[r²SCAN] PdPtSe₂ (space group P4₂/m): volume = 19.9 Å^3/atom
[HSE06] Sr₄Bi₃Mn₇AlO₂₄ (space group R3): calculated E_gap = 2.14 eV
[a Pourbaix diagram (r²SCAN, with tabulated energies of ions and oxides)] Hg₃Nb₁₃N₁₂ (space group P6̄m2), pH: 7: Pourbaix decomposition energy at pH 7 and 1.23 V = 3.91 eV atom⁻¹, dissolved plus gaseous atom fraction on an O- and H-free basis (pH = 7, E = 1.23 V) = 43 %, volume of oxygen-bearing solid decomposition products relative to the original volume at 1.23 V and pH 7 = 1.9
[HSE06] La₃CuSiS₇ (space group P6₃): calculated E_g^dir = 2.83 eV, mass per unit volume = 4.51 g cm⁻³, E_compound − E_competing phases = -53 meV/atom
[RPBE] Y₁₂Bi₃RhSe₈ (space group C2/m): N adsorption energy (RPBE) = -0.98 eV
[r²SCAN] ZnBeTe2 (space group R3m): volume = 25.6 Å^3/atom
[r²SCAN+U] Ca₃Cr₂Si₃O₁₂ (space group Ia3̄d): maximum on-site magnetic moment = 2.46 μ_B, saturation magnetization = 0.00 T, energy gain of the FM state over the most stable alternative spin configuration = -1 meV per magnetic atom
[r²SCAN] YPd₃Pt₂ (space group P6/mmm): magnetic moment = 0.00 μB per atom
[HSE06] Ge₃Si₃N₈ (space group P6̄): magnetic moment = 0.00 μB per atom
[r²SCAN+rVV10] GaAl₃Te₄ (space group P3m1): mass per unit volume = 4.42 g cm⁻³, E_compound − E_competing phases = 4 meV/atom, energy of cohesion = 3.47 eV atom⁻¹
[r²SCAN] NaLaTa₂O₇ (space group Cmc2₁): modulus of rigidity = 85 GPa, Young's modulus = 212 GPa
[r²SCAN] rock-salt LaN, (100) surface plane: E_surf = 0.60 J/m2